When ordered Mg0.25Cd0.5Zn0.25O in P3m1 is calculated with revPBE+U, the volume is 14.7 Å^3/atom.
When Be2Mo in Fd-3m (under an applied pressure of 9 GPa) is calculated with DFT-PBE, the volume is 10.0 Å^3/atom.
We ran SevenNet-0+D3(BJ) (machine-learned potential) on TaAs in I41md ((001)-plane biaxial strain: -0.75%) and found that its volume is 17.0 Å^3/atom.
We ran DFT-PBE on Ca2TiSiO6 in P4/mmm (-2.25% uniaxial strain along [001]) and found that its volume is 10.4 Å^3/atom. Measurements on unstrained Ca2TiSiO6 (Fm-3m) find a volume of 10.17 Å³/atom (diffraction).
We ran PET-OMAD-S (machine-learned potential) on ordered GaP0.5Sb0.5 in P3m1 and found that its volume is 24.1 Å^3/atom.
When Ag5CuSn2 in Pm is calculated with DFT (LDA), the volume is 16.9 Å^3/atom.
When Fe3Co3Ni2 in Pmmm (under an applied pressure of 4 GPa) is calculated with MEAM (force field), the volume is 11.1 Å^3/atom.
We ran Buckingham (force field) on TiO2 in P3221 (+1.6% uniaxial deformation along [1-100]) and found that its volume is 21.5 Å^3/atom. Measurements on unstrained TiO2 (P42/mnm) find a volume of 10.41 Å³/atom (diffraction).